First-principles data

MoVC2 [P-3m1] by MACE-MPA-0 (machine-learned potential) => formation energy -0.16 eV atom⁻¹
AuScSe2 [P3m1], at the lattice parameters of AuInSe2 by DFT (PBEsol) (remark: doubtful: the gap is so narrow that the bands may be crossed or inverted) => calculated VBM–CBM gap 0.12 eV
MoN [P63/mmc], +1.5% biaxial strain in the (0001) plane by DFT (PBE) => cell volume per atom 10.3 Å³ per atom; vs experiment: unstrained MoN (P63mc): volume = 10.01 Å³/atom (diffraction)
PtSe2 (platinum diselenide), ultrathin sheet, both in-plane lattice constants changed by +3% by DFT (PBEsol) => energy relative to the unstrained structure 19.37 meV per atom, average in-plane stress (tensile positive) 2.616 N/m
Zn2GaSi [Fm-3m], at 8 GPa by DFT (r2SCAN) (remark: doubtful: the k-mesh, or the interpolation on it, may be too coarse) => average DOS within approximately ±0.2 eV of the Fermi level 0.404 states/eV per atom, avg. Fermi velocity vF 11.78 10⁵ m/s
cubic perovskite SrNbO3 [Pm-3m], +2.4% biaxial strain in the (001) plane, other dimensions held by WC (remark: doubtful: it includes the strain energy of another functional's geometry) => energy relative to the unstrained structure 39.89 meV per atom
GaPO4 (gallium orthophosphate) [Pnma] by DFT-LDA (remark: doubtful: it includes the strain energy of another functional's geometry) => formation energy -2.36 eV atom⁻¹; vs experiment: GaPO4 (trigonal, P3121): formation enthalpy = -1413 kJ/mol
Cd4HgZnS6 [Cm], at a pressure of 4 GPa by Stillinger-Weber (force field) => cell volume per atom 22.7 Å³ per atom
AgLi2N [P4/mmm] by DFT (PBEsol) => Voigt–Reuss–Hill shear modulus 27.62 GPa, isotropic Young's modulus in the Voigt–Reuss–Hill (VRH) scheme 70.66 GPa, elastic stiffness c11 95.23 GPa, elastic stiffness c12 5.12 GPa, elastic stiffness c13 20.12 GPa
HgZnSTe [Pmm2], (001) plane strained biaxially by +0.8% by Stillinger-Weber (force field) (remark: without LO-TO splitting) => ω_max(Γ) 415 cm-1
TiMoC [P3m1] by PET-OMat-S (machine-learned potential) => K0 210 GPa
Al5InAs3P3 [P1], +1.2% uniaxial strain along [100] by GFN1-xTB (tight binding) => energy relative to the unstrained structure 0.795 meV per atom, σ (uniaxial, tension positive) 0.944 GPa
Ga2Al3As3Sb2 [R3m] by MACE-MPA-0 (machine-learned potential) (remark: without LO-TO splitting) => ω_max(Γ) 347 cm-1
Ge2BiGa3S8 [C222] by PET-OMat-S (machine-learned potential) => formation energy -0.26 eV atom⁻¹
MgZnO2 [P-4m2], (001) plane strained biaxially by +2% by rigid-ion Morse (force field) => energy relative to the unstrained structure 1.733 meV per atom, average in-plane stress (tensile positive) 1.086 GPa
SiPH6F, ultrathin sheet by TPSS => orientationally averaged effective hole mass (harmonic average) 3.412 mₑ